Crystal  Space group  Case  Functional  Volume [Å³ per atom]  experiment
thortveitite-type scandium disilicate  -  +2% biaxial strain in the (001) plane  rigid-ion Morse (force field)  12  unstrained Sc2Si2O7 (C2/m): volume = 11.47 Å³/atom (diffraction)
orthorhombic strontium gold indium nitride (Sr4AuInN2)  #38  +3.6% uniaxial strain along [100]  DFT-PBE  26  -
TaNi2  I4/mmm  at 9 GPa  DFT-r2SCAN  12  TaNi2 (I4/mmm) at ambient pressure: volume = 13.23 Å³/atom (diffraction)
NaCl-type magnesium telluride  -  -2% uniaxial strain along [111]  PBE+D3(BJ)  25  unstrained MgTe (P63mc): volume = 33.00 Å³/atom (diffraction)
TaNbCN  Pm  +1.5% uniaxial strain along [100]  DFT-PBE  14  -
CuAu-ordered Ga2PAs  P-4m2  -  GFN1-xTB (tight binding)  23  -
trigonal Mg5In3 intermetallic  #156  -  PET-OMat-S (machine-learned potential)  24  -
Si5CGe4  I-4m2  -  GFN1-xTB (tight binding)  20  -
orthorhombic SnSi3C2Ge2  #38  -  DFT-PBEsol  16  -
rhombohedral rubidium lithium niobium selenide (RbLiNb2Se6)  #155  -  PET-MAD-S 1.6 (machine-learned potential)  25  -
rhombohedral gallium aluminum oxide (GaAl3O6)  #148  -  DFT-PBEsol  9  -
Pd2As  Cmc21  +1.5% biaxial strain in the (001) plane  DFT-r2SCAN  16  unstrained Pd2As (Cmc21): volume = 14.98 Å³/atom (diffraction)
trigonal tantalum niobium nitride (TaNbN)  #156  +1% uniaxial strain along [0001]  DFT-r2SCAN  14  -
hexagonal niobium tungsten selenide (NbWSe4)  #187  -  GFN1-xTB (tight binding)  18  -
HfC  P63mc  -  DFT-PBE  16  -
bcc bismuth  -  -  r2SCAN+D3(BJ)  30  Bi (R-3m): volume = 35.38 Å³/atom (diffraction)